Calculations on CdInPSe (R3m) with PET-MAD-S 1.6 (machine-learned potential) yield a VRH shear modulus G of 22.63 GPa, a Hill-averaged Young's modulus of 59.93 GPa, a ν (Hill average) of 0.324, an isotropic aggregate V_P of 4.107 km s⁻¹, an isotropic aggregate V_S of 2.094 km s⁻¹ and a Debye temperature from elastic wave velocities of 232.5 K.

Calculations on Pt2NiCuAl6 (P3m1) with MACE-MPA-0 (machine-learned potential) yield a VRH shear modulus G of 69.26 GPa, a Hill-averaged Young's modulus of 178.1 GPa, a C11 of 218.2 GPa, a C12 of 93.09 GPa, a C13 of 88.06 GPa and a C33 of 275.9 GPa.

With GGA-PBEsol, we obtain for tetragonal Sn2RbCl5 (I4/mcm) a VRH shear modulus G of 9.87 GPa, a Hill-averaged Young's modulus of 24.43 GPa, a C11 of 34.15 GPa and a C12 of 14.75 GPa.

Calculations on CaCo4Sn6 (I-42m) with PET-OMat-S (machine-learned potential) yield a VRH shear modulus G of 50.79 GPa, a Hill-averaged Young's modulus of 129.6 GPa, a C11 of 177.8 GPa, a C12 of 42.80 GPa, a C13 of 58.71 GPa and a C33 of 190.7 GPa.

Calculations on triclinic Zn5Te2SSe2 (P1) with PET-MAD-S 1.6 (machine-learned potential) yield a VRH shear modulus G of 27.98 GPa, a Hill-averaged Young's modulus of 72.00 GPa, a highest zone-center phonon frequency of the computed cell of 285.2 1/cm, an energy relative to the composition-weighted average of Zn5S3Se2 and Zn5Te3Se2 in their C2 forms of 13.86 meV atom⁻¹, a ν (Hill average) of 0.287 and an isotropic aggregate V_P of 4.202 km s⁻¹.

Calculations on orthorhombic WZrSi (Pnma) with PET-MAD-S 1.6 (machine-learned potential) yield a VRH shear modulus G of 115.9 GPa, a Hill-averaged Young's modulus of 286.3 GPa, a ν (Hill average) of 0.235, an isotropic aggregate V_P of 5.796 km s⁻¹, an isotropic aggregate V_S of 3.412 km s⁻¹ and a Debye temperature from elastic wave velocities of 439.1 K.

Calculations on rhombohedral GaZnAg2Sc4 (R-3m) with MACE-MPA-0 (machine-learned potential) yield a VRH shear modulus G of 33.18 GPa, a Hill-averaged Young's modulus of 85.67 GPa, a C11 of 125.3 GPa, a C12 of 44.98 GPa, a C13 of 33.79 GPa and a C33 of 139.2 GPa.

Calculations on orthorhombic CoFe5Hf6 (Immm) with MACE-MPA-0 (machine-learned potential) yield a VRH shear modulus G of 82.05 GPa, a Hill-averaged Young's modulus of 207.4 GPa, a ν (Hill average) of 0.264, an isotropic aggregate V_P of 4.497 km s⁻¹, an isotropic aggregate V_S of 2.547 km s⁻¹ and a Debye temperature from elastic wave velocities of 338.8 K.

With GGA-PBEsol, we obtain for tetragonal Si3Ge2Sn (I-4m2) a VRH shear modulus G of 45.39 GPa, a Hill-averaged Young's modulus of 113.0 GPa, a C11 of 138.7 GPa, a C12 of 33.11 GPa and a C13 of 50.08 GPa.

Calculations on triclinic InCu3Ag (P-1) with PET-OMat-S (machine-learned potential) yield a VRH shear modulus G of 25.81 GPa, a Hill-averaged Young's modulus of 70.85 GPa, a ν (Hill average) of 0.373, an isotropic aggregate V_P of 3.767 km s⁻¹, an isotropic aggregate V_S of 1.697 km s⁻¹ and a Debye temperature from elastic wave velocities of 229.4 K.

Calculations on monoclinic CdCu2GeSeTe3 (Cm) with PET-OMat-S (machine-learned potential) yield a VRH shear modulus G of 19.04 GPa, a Hill-averaged Young's modulus of 50.44 GPa, a ν (Hill average) of 0.325, an isotropic aggregate V_P of 3.578 km s⁻¹, an isotropic aggregate V_S of 1.822 km s⁻¹ and a Debye temperature from elastic wave velocities of 200.1 K.

Calculations on monoclinic Sn2CdPbTe4 (C2/m) with PET-OMat-S (machine-learned potential) yield a VRH shear modulus G of 13.96 GPa, a Hill-averaged Young's modulus of 37.49 GPa, a ν (Hill average) of 0.343, an isotropic aggregate V_P of 2.929 km s⁻¹, an isotropic aggregate V_S of 1.431 km s⁻¹ and a Debye temperature from elastic wave velocities of 150.0 K.

Calculations on ZrPt2S2Se4 (Cm) with PET-MAD-S 1.6+D3(BJ) (machine-learned potential) yield a VRH shear modulus G of 19.71 GPa, a Hill-averaged Young's modulus of 50.05 GPa and a ν (Hill average) of 0.269.

Calculations on orthorhombic AuIrLa3 (Cmcm) with SevenNet-0 (machine-learned potential) yield a VRH shear modulus G of 8.33 GPa, a Hill-averaged Young's modulus of 23.57 GPa, a ν (Hill average) of 0.415, an isotropic aggregate V_P of 2.557 km s⁻¹, an isotropic aggregate V_S of 0.973 km s⁻¹ and a Debye temperature from elastic wave velocities of 105.2 K.

Calculations on trigonal Al2CuNiCo (P3m1) with PET-OMat-S (machine-learned potential) yield a VRH shear modulus G of 55.09 GPa, a Hill-averaged Young's modulus of 145.6 GPa, a C11 of 217.9 GPa, a C12 of 110.4 GPa, a C13 of 75.24 GPa and a C33 of 265.8 GPa.

Calculations on Ba4NaAgLi2Te4F4 (I-42m) with PET-MAD-S 1.6 (machine-learned potential) yield a VRH shear modulus G of 20.91 GPa, a Hill-averaged Young's modulus of 53.11 GPa, a highest zone-center phonon frequency of the computed cell of 306.2 1/cm, an energy relative to the composition-weighted average of Ba2AgLiTe2F2 and Ba2NaLiTe2F2 in their P-4m2 forms of 1.918 meV atom⁻¹, a ν (Hill average) of 0.270 and an isotropic aggregate V_P of 3.573 km s⁻¹.

Calculations on monoclinic TiZrMg2O6 (P21/c) with rigid-ion Morse (force field) yield a VRH shear modulus G of 98.80 GPa, a Hill-averaged Young's modulus of 250.4 GPa, a highest zone-center phonon frequency of the computed cell of 848.0 1/cm, a ν (Hill average) of 0.267, an isotropic aggregate V_P of 8.448 km s⁻¹ and an isotropic aggregate V_S of 4.763 km s⁻¹.

With PET-MAD-S 1.6 (machine-learned potential), we obtain for rhombohedral Ga2Zn2Pt2Sc (R-3m) a VRH shear modulus G of 28.86 GPa, a Hill-averaged Young's modulus of 79.78 GPa, a C11 of 180.2 GPa, a C12 of 106.1 GPa, a C13 of 68.49 GPa and a C33 of 174.0 GPa.

Calculations on trigonal NiCo2Fe (P3m1) with MACE-MPA-0 (machine-learned potential) yield a VRH shear modulus G of 69.38 GPa, a Hill-averaged Young's modulus of 183.9 GPa, a C11 of 275.9 GPa, a C12 of 144.8 GPa, a C13 of 98.21 GPa and a C33 of 349.7 GPa.

With MACE-MPA-0 (machine-learned potential), we obtain for Nb2O5 (C2/m) a VRH shear modulus G of 25.76 GPa, a Hill-averaged Young's modulus of 68.39 GPa, a ν (Hill average) of 0.327, an isotropic aggregate V_P of 5.531 km s⁻¹, an isotropic aggregate V_S of 2.802 km s⁻¹ and a Debye temperature from elastic wave velocities of 349.1 K. As measured, Nb2O5 (P2/m) has a shear modulus of 58.5 GPa (polycrystal, 295 K, sonic resonance) and a Poisson's ratio of 0.32 (polycrystal, 295 K, sonic resonance). As measured, Nb2O5 (phase not stated) has a Young's modulus of 180 GPa (298 K).

With PET-OMat-S (machine-learned potential), we obtain for hexagonal Sc2TeSe (P-6m2) a VRH shear modulus G of 34.25 GPa, a Hill-averaged Young's modulus of 88.00 GPa, a C11 of 94.08 GPa, a C12 of 34.04 GPa, a C13 of 68.88 GPa and a C33 of 121.7 GPa.

Calculations on trigonal Zn2Ag2MgSr (P-3m1) with PET-MAD-S 1.6 (machine-learned potential) yield a VRH shear modulus G of 23.25 GPa, a Hill-averaged Young's modulus of 60.28 GPa, a C11 of 97.52 GPa, a C12 of 45.35 GPa, a C13 of 26.27 GPa and a C33 of 67.22 GPa.

With PET-OMAD-S (machine-learned potential), we obtain for cubic BiMg4Li4As3 (P-43m) a VRH shear modulus G of 29.51 GPa, a Hill-averaged Young's modulus of 72.18 GPa, a highest zone-center phonon frequency of the computed cell of 391.7 1/cm, an energy relative to the composition-weighted average of LiMgAs and LiMgBi in their F-43m forms of 22.26 meV atom⁻¹, a ν (Hill average) of 0.223 and an isotropic aggregate V_P of 4.728 km s⁻¹.

With GGA-PBEsol, we obtain for monoclinic Bi3AsSe3 (P21/m) a VRH shear modulus G of 20.57 GPa, a Hill-averaged Young's modulus of 52.29 GPa, a ν (Hill average) of 0.271, an isotropic aggregate V_P of 2.912 km s⁻¹, an isotropic aggregate V_S of 1.631 km s⁻¹ and a Debye temperature from elastic wave velocities of 176.3 K.

Calculations on monoclinic GaAu2Mg3Ca2 (Cm) with SevenNet-0 (machine-learned potential) yield a VRH shear modulus G of 12.73 GPa, a Hill-averaged Young's modulus of 35.02 GPa, a ν (Hill average) of 0.375, an isotropic aggregate V_P of 3.395 km s⁻¹, an isotropic aggregate V_S of 1.518 km s⁻¹ and a Debye temperature from elastic wave velocities of 178.8 K.

With r²SCAN, we obtain for Ba3As2O2Se6 (P-3m1) a VRH shear modulus G of 9.82 GPa, a Hill-averaged Young's modulus of 26.44 GPa, a C11 of 32.93 GPa, a C12 of 23.45 GPa, a C13 of 18.88 GPa and a C33 of 82.08 GPa.

With PET-OMat-S (machine-learned potential), we obtain for orthorhombic Fe2Zr4As3 (Amm2) a VRH shear modulus G of 73.55 GPa, a Hill-averaged Young's modulus of 187.1 GPa, a highest zone-center phonon frequency of the computed cell of 276.9 1/cm, a ν (Hill average) of 0.272, an isotropic aggregate V_P of 5.597 km s⁻¹ and an isotropic aggregate V_S of 3.134 km s⁻¹.

Calculations on tetragonal SnS2 (P42/nmc) with r2SCAN+D3(BJ) yield a VRH shear modulus G of 14.61 GPa, a Hill-averaged Young's modulus of 37.42 GPa, a C11 of 106.0 GPa, a C12 of 3.53 GPa, a C13 of 16.20 GPa and a C33 of 24.09 GPa.

Calculations on Fr3CsCuBr3 (Amm2) with r²SCAN yield a VRH shear modulus G of 4.54 GPa, a Hill-averaged Young's modulus of 11.84 GPa, an energy relative to the composition-weighted average of Fr4CuBr3 and Cs4CuBr3 in their Cmmm forms of 0.879 meV atom⁻¹, a ν (Hill average) of 0.304, an isotropic aggregate V_P of 1.900 km s⁻¹ and an isotropic aggregate V_S of 1.008 km s⁻¹.

With GGA-PBEsol, we obtain for trigonal Mn2SrF6 (P-31m) a VRH shear modulus G of 21.89 GPa, a Hill-averaged Young's modulus of 59.12 GPa, a C11 of 100.5 GPa, a C12 of 60.08 GPa, a C13 of 54.57 GPa and a C33 of 69.80 GPa.

With SevenNet-0 (machine-learned potential), we obtain for monoclinic AlBiB2O6 (C2) a VRH shear modulus G of 15.45 GPa, a Hill-averaged Young's modulus of 38.75 GPa, a highest zone-center phonon frequency of the computed cell of 1360 1/cm, a ν (Hill average) of 0.254, an isotropic aggregate V_P of 3.429 km s⁻¹ and an isotropic aggregate V_S of 1.969 km s⁻¹.

With SevenNet-0+D3(BJ) (machine-learned potential), we obtain for monoclinic CdSr2TeO6 (C2/m) a VRH shear modulus G of 32.33 GPa, a Hill-averaged Young's modulus of 88.62 GPa, a ν (Hill average) of 0.370, an isotropic aggregate V_P of 5.084 km s⁻¹, an isotropic aggregate V_S of 2.306 km s⁻¹ and a Debye temperature from elastic wave velocities of 321.4 K.